DFT results

## hexagonal CoMnGe, +0.8% biaxial strain in the (10-10) plane
HSE results
net magnetization: 1.60 Bohr magnetons per atom
experiment: CoMnGe (hexagonal Ni2In-type, P63/mmc): saturation moment per atom = 0.9267 μB (literature measurement)

## InMn in P6/mmm, +1% uniaxial strain along [11-20]
MS1 results
net magnetization: 1.84 Bohr magnetons per atom